Simulation summary

* TiSiC2 [R3m, No. 160], ε_[0001] = -1%, uniaxial: TASK calculated band-gap energy 1.89 eV
* In3AlP3As [Pmmm, No. 47]: DFT-PBE mean density of states in a window of roughly ±0.2 eV centred on E_F 0.528 states/eV per atom
* GeBi2S2Te2 [Cm, No. 8]: DFT-PBEsol calculated direct band gap 0.260 eV
* Bi2BrICl4, sheet, under an in-plane biaxial strain of +0.5%: GLLB-SC electron band mass 0.79 mₑ
* MnFe2 [Cmmm, No. 65], biaxially strained by +1.5% in the (001) plane, cell otherwise fixed: revPBE net spin moment 1.81 μ_B/atom
* W3MoO12 [Pmm2, No. 25], ε_[010] = +1.5%, uniaxial: hybrid DFT (HSE06) calculated direct band gap 1.445 eV
* PtCu2O4 [I41/a]: DFT (LDA) ΔH_f -0.78 eV per atom
* Mo [Im-3m], at 3 GPa: DFT-PBEsol mean atomic volume 15.2 Å3/atom; vs experimental value: Mo (Im-3m) at ambient pressure: volume 15.59 Å³/atom (diffraction)
* Mo4GaSe8 [F-43m]: DFT-PBEsol (remark: doubtful) mean density of states in a window of roughly ±0.4 eV centred on E_F 0.378 states/eV per atom, DOS spin polarization near E_F -20.09 %
* WMo3S5Se3 [Pm, No. 6], shear strain of +4.5% between the [010] and [001] directions: GFN1-xTB (tight binding) (remark: doubtful: it relaxed to a cell whose proportions differ from the given one's by over 8%) E_strained − E_unstrained 1.085 meV atom⁻¹, τ 0.374 GPa
* K3SbS4 [Cmc2_1, No. 36], under biaxial strain of +1% in the (001) plane: DFT (LDA) harmonic mean of the directional hole effective masses 1.728 mₑ
* AuAg9InSb [Pm]: DFT-PBE mean density of states in a window of roughly ±0.4 eV centred on E_F 0.264 states/eV per atom
* YScAlN3 [C2/m, No. 12]: DFT-PBEsol mean atomic volume 11.6 Å3/atom
* K4ZnP2 [C222_1, No. 20]: RPBE electron band mass 0.27 mₑ
* Cu3In2AlO6 [C2/m, No. 12], under biaxial strain of +3% in the (001) plane: DFT-PBEsol longest Al bond length in the first coordination shell 2.049 angstrom, out-of-plane strain normal to (001) -2.811 %
* MoO3-II [P2_1/m, No. 11], ε_[010] = -0.8%, uniaxial: r²SCAN+rVV10 wavenumber of the lowest-lying optical phonon at the Brillouin zone centre (negative if imaginary) 97.83 cm-1